Calculated properties

PBEsol run on TaNbO4 [Cmmm], at 10 GPa finished: volume per atom = 11.3 Å³/atom
PBE run on Zr2TiSe6 [No. 164] finished: volume per atom = 21.7 Å³/atom
PET-OMAD-S (machine-learned potential) run on Pb4C3Ge [No. 115] finished: volume per atom = 21.2 Å³/atom
MACE-MPA-0+D3(BJ) (machine-learned potential) run on CdSnO3 [No. 62] finished: volume per atom = 12.3 Å³/atom
SevenNet-0+D3(BJ) (machine-learned potential) run on BaAl2TiO6 [No. 155] finished: volume per atom = 10.8 Å³/atom
PBE run on NiCuAl [I4mm] finished: volume per atom = 12.2 Å³/atom
PBEsol run on Ca2Pd2Ge [No. 43], +0.5% biaxial strain in the (100) plane finished: volume per atom = 21.1 Å³/atom
MACE-MPA-0 (machine-learned potential) run on Cd5SeTe4 [R3m], +0.8% biaxial strain in the (0001) plane finished: volume per atom = 35.8 Å³/atom
LDA run on ZnHgSSe [No. 160] finished: volume per atom = 23.2 Å³/atom
PET-OMAD-S (machine-learned potential) run on Sr2TiSnO6 [No. 123], at 3 GPa finished: volume per atom = 12.4 Å³/atom
PET-OMAD-S (machine-learned potential) run on Y3Sc2InN6 [P3m1] finished: volume per atom = 12.9 Å³/atom
PBEsol run on Pt2PdNiSi4 [No. 6] finished: volume per atom = 14.1 Å³/atom
Stillinger-Weber (force field) run on Cd2HgZn2S5 [No. 8] finished: volume per atom = 22.8 Å³/atom
PET-OMat-S+D3(BJ) (machine-learned potential) run on ordered Mg0.25Zn0.75O [No. 121] finished: volume per atom = 12.1 Å³/atom
PBE run on V2O5 [Cmmm] finished: volume per atom = 11.7 Å³/atom; vs experiment: V2O5 (Pmmn): volume = 12.65 Å³/atom (diffraction)
PBEsol run on ZrSiC2 [P63mc] finished: volume per atom = 13.2 Å³/atom
PET-MAD-S 1.6 (machine-learned potential) run on Ti2NbN3 [No. 47] finished: volume per atom = 10.0 Å³/atom
PBE run on MnP-type PdSi finished: volume per atom = 15.0 Å³/atom; vs experiment: volume = 14.51 Å³/atom (diffraction)
PBE+D3(BJ) run on WMo2ReS8 [No. 187] finished: volume per atom = 17.2 Å³/atom
PBE run on TaSbO5 [No. 10], +1.6% biaxial strain in the (001) plane finished: volume per atom = 14.3 Å³/atom
PET-OMat-S (machine-learned potential) run on PbSiC2 [No. 186] finished: volume per atom = 14.4 Å³/atom
PET-OMAD-S (machine-learned potential) run on ordered PbS0.9Se0.1 [No. 12], +4.5% uniaxial strain along [001] finished: volume per atom = 26.3 Å³/atom
PBEsol run on ZnInAlO4 [No. 74], -3% uniaxial strain along [010] finished: volume per atom = 10.9 Å³/atom
PBE run on TiSnS4 [Imma], at 4 GPa finished: volume per atom = 20.8 Å³/atom